DFT results

Sr<sub>3</sub>ZrSn<sub>2</sub>O<sub>9</sub> (space group Cmmm) by MACE-MPA-0 (machine-learned potential) (remark: without LO-TO splitting) → top zone-centre optical mode 756 cm^-1
Hf2Ag (space group I4/mmm), +3% biaxial strain in the (001) plane by r2SCAN (remark: doubtful: differences from other cells or methods may come from unequal k-meshes, smearings or other settings; without LO-TO splitting) → top zone-centre optical mode 159 cm^-1
Mg<sub>3</sub>SSe<sub>2</sub> (space group P-6m2) by PBE (remark: without LO-TO splitting) → top zone-centre optical mode 353 cm^-1
TiMoCo<sub>2</sub> (space group Fm-3m) by PBE (remark: without LO-TO splitting) → top zone-centre optical mode 239 cm^-1
YSn<sub>3</sub> (space group Fm-3m), fixed YCd<sub>3</sub> cell by r2SCAN (remark: without LO-TO splitting) → top zone-centre optical mode 154 cm^-1
CdIn<sub>2</sub>HfO<sub>6</sub> (space group P-6m2) by SevenNet-l3i5 (machine-learned potential) (remark: without LO-TO splitting) → top zone-centre optical mode 670 cm^-1
Ti<sub>2</sub>NbVSi<sub>4</sub> (space group Pmmm) by PET-OMAD-S (machine-learned potential) (remark: without LO-TO splitting) → top zone-centre optical mode 413 cm^-1
tungsten(IV) telluride, isolated sheet, +1% in-plane biaxial strain by Stillinger-Weber (force field) (remark: without LO-TO splitting) → top zone-centre optical mode 264 cm^-1
SnSi6C3 (space group Cm) by PET-OMAD-S (machine-learned potential) (remark: without LO-TO splitting) → top zone-centre optical mode 914 cm^-1
SrCeH6 (space group R-3m) by MACE-MPA-0 (machine-learned potential) (remark: without LO-TO splitting) → top zone-centre optical mode 1171 cm^-1
zirconium orthogermanate (space group Cmmm) by MACE-MPA-0 (machine-learned potential) (remark: without LO-TO splitting) → top zone-centre optical mode 742 cm^-1; vs lab value: ZrGeO4 (I41/a): highest zone-centre phonon = 802 cm⁻¹ (powder, Raman spectroscopy)
PdFe (space group Pm-3m) by PBE (remark: not the ground state; without LO-TO splitting) → top zone-centre optical mode 170 cm^-1